Simulation summary

According to r2SCAN, ordered Rb0.5K0.5AlSi (space group Pmma) has a magnetic moment of 0.00 μB per atom.
According to PBE, Li2Zn (space group I4/mmm) has a magnetic moment of 0.00 μB per atom.
At the r²SCAN+rVV10 level, beta-tantalum oxynitride (space group P21/c) shows a magnetic moment of 0.00 μB per atom.
At the r2SCAN level, BaMg2Pb2 (space group I4/mmm) shows a magnetic moment of 0.00 μB per atom.
According to r2SCAN, Na2ZrF6 (space group P-1) has a magnetic moment of 0.00 μB per atom.
At the r²SCAN+rVV10 level, ThOI2 (space group P63/mmc) shows a magnetic moment of 0.00 μB per atom.
According to r²SCAN+rVV10, TlMg2H2F7 (space group Amm2) has a magnetic moment of 0.00 μB per atom.
At the r²SCAN+rVV10 level, Rh2Ru2Te3I2 (space group R3m) shows a magnetic moment of 0.00 μB per atom.
At the HSE06+D3 level, defect chalcopyrite mercury indium selenide shows a magnetic moment of 0.00 μB per atom.
According to r2SCAN, Zn(BF4)F (space group C2/c) has a magnetic moment of 0.00 μB per atom.
At the PBEsol level, Ag2ZrCl6 (space group P-31m) shows a magnetic moment of 0.00 μB per atom.
According to r2SCAN, Ni4BiSb3 (space group Pmm2) has a magnetic moment of 0.00 μB per atom.
According to r2SCAN, DyNiSi (space group Pnma) (remark: 4f moments left out) has a magnetic moment of 0.00 μB per atom. In experiments on it, the saturation moment per atom is 3.033 μB (polycrystal, in a saturating field, 2 K, SQUID magnetization to 50 kOe).
According to PBE, BaGe (space group Cmcm) has a magnetic moment of 0.00 μB per atom.
At the r2SCAN level, parkerite-type Ni3Bi2S2 shows a magnetic moment of 0.00 μB per atom.
At the r²SCAN+rVV10 level, MnBrCl (space group C2/m) shows a magnetic moment of 0.00 μB per atom.
According to PBEsol, Ba5Pd4As4 (space group I-4m2) has a magnetic moment of 0.00 μB per atom.
At the r2SCAN level, Ag2CdSiS4 (space group I-42m) shows a magnetic moment of 0.00 μB per atom.
According to r2SCAN, W2B (ditungsten boride) (space group I4/mcm) has a magnetic moment of 0.00 μB per atom.
At the r²SCAN+rVV10 level, Ba4GeAs4 (space group P-43n) shows a magnetic moment of 0.00 μB per atom.
According to r²SCAN+rVV10, Li3BiS4 (space group P63/mmc) has a magnetic moment of 0.00 μB per atom.
According to r2SCAN, ordered Rb0.5Li0.5LaO2 (space group R3m) has a magnetic moment of 0.00 μB per atom.
According to r2SCAN, PaHg3 (space group Fm-3m) has a magnetic moment of 0.00 μB per atom.
According to r2SCAN, LuRhIn (space group Pnma) has a magnetic moment of 0.00 μB per atom.
At the HSE06 level, TlAlO2 (space group I-42d) shows a magnetic moment of 0.00 μB per atom.
According to r²SCAN+rVV10, SbO(AsO4) (space group C2/c) has a magnetic moment of 0.00 μB per atom.
According to HSE06+D3, LiSrBi (space group Pnma) has a magnetic moment of 0.00 μB per atom.
According to PBE, Ba2Pt (space group P63/mmc) has a magnetic moment of 0.00 μB per atom.
According to r²SCAN+rVV10, ordered HfSiTe0.5S0.5 (space group P4mm) has a magnetic moment of 0.00 μB per atom.
At the r2SCAN level, Hf2ON2 (space group Iba2) shows a magnetic moment of 0.00 μB per atom.
At the r2SCAN level, Th2RhC2 (space group I4/mmm) shows a magnetic moment of 0.00 μB per atom.
According to r²SCAN+rVV10, rock-salt yttrium nitride (space group Fm-3m) has a magnetic moment of 0.00 μB per atom.